DFT results

rhombohedral BiCaSrI (space group R-3m, #166) by r2SCAN+rVV10 → average volume of strontium atoms by Bader partitioning 22.1 Å^3, average volume of calcium atoms by Bader partitioning 17.1 Å^3, average volume of bismuth atoms by Bader partitioning 64.1 Å^3, average volume of iodine atoms by Bader partitioning 56.3 Å^3
monoclinic NpMgK2Se4 (space group P2/m, #10) by r2SCAN+rVV10 → maximum sphere-projected spin moment 3.05 Bohr magnetons
Co2AlGe2 (space group P-3m1) by DFT-r2SCAN → R at λ = 450 nm 42 %, R at λ = 550 nm 47 %, R at λ = 633 nm 48 %, R at λ = 650 nm 48 %
ScTa3Fe8 (space group R3m) by DFT-r2SCAN (remark: metallic, and in good metals electrons carry most of the heat) → Pugh ratio (K/G) 1.76, longitudinal sound velocity 5.43 km/s, sound velocity vT (shear mode) 3.08 km/s, average speed of sound 3.43 km/s, ΘD 427 K, minimum lattice thermal conductivity 1.1 W/m-K
Gd2(CN2)NCl (space group Cmmm) by r2SCAN shifted to the HSE06 gap → E_onset (direct absorption, α = 1/μm) 3.60 eV, calculated absorption onset relative to the band gap 0.75 eV, E_onset (direct absorption, α = 10/μm) 4.26 eV, 589 nm absorption coefficient due to k-conserving transitions 0.00 per μm, photovoltaic efficiency limit of a 0.5 μm film from direct optical transitions 1.3 %
Nb7As4 (space group C2/m) by DFT-r2SCAN → N_4d(EF) of Nb in states/(eV·Nb atom) 0.75, N_4s(EF) of As in states/(eV·As atom) 0.013, N_4p(EF) of As in states/(eV·As atom) 0.084
orthorhombic Sr3GeAs4 (space group Pnma, #62) by r2SCAN + spin-orbit coupling → spin-splitting energy ΔE (VB) 0.00 meV, valence-band spin-splitting coefficient α 0.00 eV Å, spin splitting ΔCB 0.00 meV, linear spin-splitting coefficient of the conduction band 0.00 eV Å
orthorhombic GaRhCoY2 (space group Imm2, #44) by DFT-r2SCAN → average cobalt spin moment with its induced spin polarisation included 1.04 Bohr magnetons
orthorhombic lanthanum monosilicide (space group Cmcm, #63) by DFT-r2SCAN → distance between nearest silicon atoms 2.50 Å, La–Si nearest-neighbor distance 3.16 Å
orthorhombic CoLaGe3 (space group Cmmm, #65) by DFT-r2SCAN → mean atomic volume 19.4 A^3/atom [observed: CoLaGe3 (I4mm): volume = 18.67 Å³/atom (diffraction)]
KCrH2F6 (space group C2/c) by r2SCAN+U → calculated minimum direct energy gap 3.58 eV
tetragonal Pt2La2O5 (space group P4_2/m, #84) by r2SCAN shifted to the HSE06 gap → E_onset (direct absorption, α = 1/μm) 3.47 eV, calculated absorption onset relative to the band gap 0.22 eV, E_onset (direct absorption, α = 10/μm) 3.60 eV, 589 nm absorption coefficient due to k-conserving transitions 0.00 per μm, photovoltaic efficiency limit of a 0.5 μm film from direct optical transitions 1.5 %
orthorhombic AlNi2Hf2 (space group Cmmm, #65) by DFT-r2SCAN → Hf 5d electron count per atom (filled states) 3.1, EF-referenced center of mass of the occupied Hf 5d partial DOS -2.54 eV, Ni 3d electron count per atom (filled states) 8.8, EF-referenced center of mass of the occupied Ni 3d partial DOS -2.48 eV, Al 3p electron count per atom (filled states) 2.5, EF-referenced center of mass of the occupied Al 3p partial DOS -2.80 eV
monoclinic V3O2Te4 (space group C2/m, #12) by r2SCAN+rVV10 → DOS at the Fermi level 0.48 per eV per atom
tetragonal BeCr2B2 (space group P4/mbm, #127) by DFT-r2SCAN → Cr 3d electron count per atom (filled states) 5.1, EF-referenced center of mass of the occupied Cr 3d partial DOS -2.72 eV, B 2p electron count per atom (filled states) 2.5, EF-referenced center of mass of the occupied B 2p partial DOS -4.83 eV
tetragonal CuNbGe (space group P4/nmm, #129) by DFT-r2SCAN → DOS at the Fermi level 0.18 per eV per atom